- FePtPd [Imm2]: EAM (force field) average volume per atom 13.5 Å^3/atom
- HfTiSi2 [Pmmm]: PBE average volume per atom 16.1 Å^3/atom
- NaBr [Pm-3m]: r²SCAN average volume per atom 24.8 Å^3/atom; vs observed: NaBr (Fm-3m): volume 26.64 Å³/atom (diffraction)
- AlGaAsP [Pmm2], -1.2% biaxial strain in the (010) plane: PBE average volume per atom 21.8 Å^3/atom
- Sc2InGaS6 [P-3m1]: PBE average volume per atom 22.8 Å^3/atom
- SnSi2O6 [C222]: PET-MAD-S 1.6+D3(BJ) (machine-learned potential) average volume per atom 16.1 Å^3/atom
- Ta4Ti3C7 [Cm]: SevenNet-0 (machine-learned potential) average volume per atom 10.8 Å^3/atom
- CdZnO2 [Cm]: r²SCAN average volume per atom 14.0 Å^3/atom
- ZrNbN2 [P-6m2]: PBEsol average volume per atom 11.1 Å^3/atom
- MoSiC2 [P63mc]: PET-OMat-S (machine-learned potential) average volume per atom 11.6 Å^3/atom
- TaNbO5 [Pmm2]: CHGNet 0.3.0+D3(BJ) (machine-learned potential) average volume per atom 14.2 Å^3/atom
- Ba2ZrTiO6 [Fm-3m], initial symmetry R3m: MACE-MPA-0+D3(BJ) (machine-learned potential) average volume per atom 14.0 Å^3/atom
- Ru3Ir [Pmm2], -1.5% (010) biaxial strain: PET-MAD-S 1.6 (machine-learned potential) average volume per atom 13.4 Å^3/atom
- KScTi2O6 [Amm2]: SevenNet-0+D3(BJ) (machine-learned potential) average volume per atom 11.9 Å^3/atom
- ordered Ge0.5Si0.5O2 [P21/c]: rigid-ion Morse (force field) average volume per atom 8.9 Å^3/atom
- orthorhombic SiSe2 [Ibam], -0.75% biaxial strain in the (001) plane: PBEsol+D3 (remark: doubtful: it relaxed to a cell whose proportions differ from the given one's by over 8%) average volume per atom 25.2 Å^3/atom; vs observed: unstrained SiSe2 (Ibam): volume 28.25 Å³/atom (diffraction)
- LiAlS2 [P3m1], -3% (0001) biaxial strain: PET-OMat-S (machine-learned potential) average volume per atom 19.2 Å^3/atom
- beta-quartz SiO2: optB88-vdW average volume per atom 14.0 Å^3/atom; vs observed: volume 13.23 Å³/atom (diffraction)
- WReS4 [P-6m2]: PBE+D3(BJ) average volume per atom 17.2 Å^3/atom
- ordered Na0.5Li0.5Si [Imm2], P = 1.5 GPa: PBE average volume per atom 24.2 Å^3/atom
- Na3LiNb4O12 [C2]: r2SCAN+D3(BJ)-ATM average volume per atom 13.3 Å^3/atom
- ordered CdS0.5Se0.5 [Cc]: PBEsol average volume per atom 26.5 Å^3/atom
- GdNd3Fe3Si8 [Pmm2]: PBE+U average volume per atom 18.1 Å^3/atom
- diamond (C): WC average volume per atom 5.6 Å^3/atom; vs observed: volume 5.67 Å³/atom (diffraction)
- Hf3SiO8 [P2/m], P = 3 GPa: PET-MAD-S 1.6 (machine-learned potential) average volume per atom 11.2 Å^3/atom
- rutile PtO2 [P42/mnm]: MACE-MPA-0 (machine-learned potential) average volume per atom 11.3 Å^3/atom
- ordered Sn0.2Si0.8C [Cm], uniaxial strain ε = +1% along [010]: PET-OMAD-S (machine-learned potential) average volume per atom 11.4 Å^3/atom
- WReSe4 [Pm]: PBE+D3(BJ) average volume per atom 20.2 Å^3/atom
- PbSnSSe [R3m]: LAK (remark: doubtful: it relaxed to a cell whose proportions differ from the given one's by over 8%) average volume per atom 30.6 Å^3/atom
- CaZnFe4O8 [R3m]: SevenNet-0 (machine-learned potential) average volume per atom 11.8 Å^3/atom
- ordered InP0.5As0.5 [P-4m2], uniaxial strain ε = +1.5% along [001]: GFN1-xTB (tight binding) average volume per atom 27.3 Å^3/atom
- Pb4Sn2S4TeSe [Amm2], -0.5% (001) biaxial strain: SevenNet-0 (machine-learned potential) average volume per atom 29.4 Å^3/atom